Simulation summary

Q: What does r²SCAN give for tetragonal ordered LiIn$_{0.5}$Ga$_{0.5}$S$_{2}$ [I-4, no. 82]?
A: The energy above hull is 2 meV/atom, the cohesive energy is 3.69 eV/atom and the density is 3.17 g/cm³.

Task: estimate the r²SCAN result for cubic HfTiRuRh [F-43m, no. 216].
Answer: elastic constant (C11) 248 GPa, elastic constant (C12) 184 GPa and elastic constant (C44) 69.2 GPa

Task: estimate the r2SCAN+U shifted to the HSE06 gap result for tetragonal Pr$_{2}$NiO$_{4}$ [P4$_{2}$/ncm, no. 138].
Answer: refractive index at 589 nm (across c) 2.15 and refractive index at 589 nm (along c) 2.23

Q: What does r²SCAN give for tetragonal SrCu$_{9}$Al$_{4}$ [I4/mcm, no. 140]?
A: The mean Bader basin volume (Sr) is 18.1 Å³, the mean Bader basin volume (Cu) is 16.2 Å³ and the mean Bader basin volume (Al) is 9.3 Å³.

Task: estimate the r²SCAN result for BaPuN2 [P63/mmc].
Answer: mean Bader basin volume (Ba) 23.7 Å³, mean Bader basin volume (Pu) 17.4 Å³ and mean Bader basin volume (N) 15.1 Å³

Task: estimate the r²SCAN result for monoclinic KPuVO$_{5}$ [C2/c, no. 15].
Answer: hole mass (along c) 2.2 m_e

Q: What does r²SCAN give for monoclinic Sr$_{2}$Au$_{2}$Al [C2/m, no. 12]?
A: The resistivity times mean free path along worst axis is 37.9 ×10⁻¹⁶ Ω m².

Q: What does r²SCAN give for hexagonal SrPt$_{3}$Al$_{2}$ [P6/mmm, no. 191]?
A: The states at the Fermi level per eV per atom of its element (Sr 4d) is 0.20, the states at the Fermi level per eV per atom of its element (Pt 5d) is 0.11 and the states at the Fermi level per eV per atom of its element (Al 3p) is 0.23.

Task: estimate the HSE result for rhombohedral K$_{3}$CeAc$_{3}$O$_{8}$ [R-3m, no. 166].
Answer: calculated band gap 4.29 eV

Q: What does r²SCAN give for orthorhombic Sr$_{6}$Zn$_{5}$Ga [Cmmm, no. 65]?
A: The width of hyperbolic range is 0.00 eV and the mean interband ε2 from 800 to 2500 nm is 28.

Q: What does r2SCAN+U give for Li2UF5 [Pmmn]?
A: The formation energy is -3.52 eV per atom.

Measurements on LiNbO3 (R3c) find a smallest direct gap of 3.9 eV (single crystal, 298 K, direct transition) and a band gap of 3.88 eV (UV absorption edge).
Task: estimate the HSE result for ferroelectric LiNbO$_{3}$.
Answer: calculated least direct gap 5.10 eV and calculated band gap with spin-orbit coupling 4.99 eV

Q: What does r²SCAN give for Pd12AgBi3 [P4/mmm]?
A: The states at the Fermi level is 0.31 per eV per atom.

Q: What does r2SCAN+rVV10 shifted to the HSE06 gap give for C7H3Cl2NO [P-1]?
A: The refractive index at long wavelengths is 1.86, the electronic permittivity is 3.47, the refractive index at 589 nm is 1.93, the birefringence at long wavelengths is 0.544, the birefringence at 589 nm is 0.631 and the Abbe number is 17.

Q: What does r²SCAN give for tetragonal La$_{3}$MgAg$_{4}$ [P4/mmm, no. 123]?
A: The magnetic moment is 0.03 μB per atom.

As measured, Na2Se (Fm-3m) has a density of 2.5 g/cm³.
Q: What does r2SCAN+rVV10 give for antifluorite Na2Se [Fm-3m]?
A: The shear modulus is 16.8 GPa, the Young's modulus is 41.7 GPa, the Poisson ratio is 0.25, the density is 2.70 g/cm³, the hydrostatic bulk modulus is 27.3 GPa and the universal anisotropy index is 0.02.